Computed values

We ran DFT-PBE on NiHgPb4 [I422] and found that its density is 11.44 g/cm³, its mean distance to the nearest neighbour is 3.031 Å, its lattice constant a is 7.538 Å, its lattice constant c is 5.558 Å and its mean distance from the Ni site to its 10 nearest neighbours is 3.081 Å.
When CaO is calculated with PET-OMat-S (machine-learned potential), the volume is 14 Å³ per atom. Experimentally, CaO (Fm-3m) has a volume of 13.91 Å³/atom (diffraction).
When an ultrathin sheet of AsPbSe is calculated with DFT-r2SCAN, the electron affinity is 5.0 eV.
We ran PBE+D3(BJ) on MoSe4W [C2/m, No. 12] (-4.5% [010] uniaxial strain, lateral dimensions fixed) and found that its mean distance to the nearest neighbour is 2.509 Å, its shortest distance from Se to its first shell of neighbours is 2.506 Å and its longest distance from Se to its first shell of neighbours is 2.537 Å.
When CuMg2O3 [Immm, No. 71] (-1.6% [010] uniaxial strain) is calculated with DFT-PBE, the net moment is 0.1 μB per atom.
When K3Ta2NbO9 [P4/mmm] is calculated with MACE-MPA-0 (machine-learned potential), the energy of formation is -2.7 eV per atom.
When LuNaO8Pd6 [Pm-3, No. 200] is calculated with LAK, the volume is 12 Å³ per atom.
We ran WC on AlFe2Mn [I4/mmm, No. 139] and found that its largest spin moment on one atom is 2.246 μB.
When CaFe4O8Zn [R3m, No. 160] (-4.5% [1-100] uniaxial strain) is calculated with DFT-PBE, the lattice constant a is 5.781 Å, the lattice constant c is 15.63 Å and the density is 4.870 g/cm³.
When O6Sb2W [Aea2, No. 41] ((010) in-plane biaxial strain of +2%) is calculated with DFT-PBEsol, the computed band gap is 1.3 eV. As measured, O6Sb2W (P-1) has a band gap of 2.42 eV (nanostructure, UV-vis absorption edge of a suspension).
When O3ScY [Imma, No. 74] is calculated with WC, the computed band gap is 3.5 eV. Measurements on O3ScY (phase not stated) find a band gap of 5.8 eV (film, co-sputtered on Ge).
We ran DFT-PBE on Al7Rh3V2Y2 [Cmcm, No. 63] and found that its volume is 17 Å³ per atom.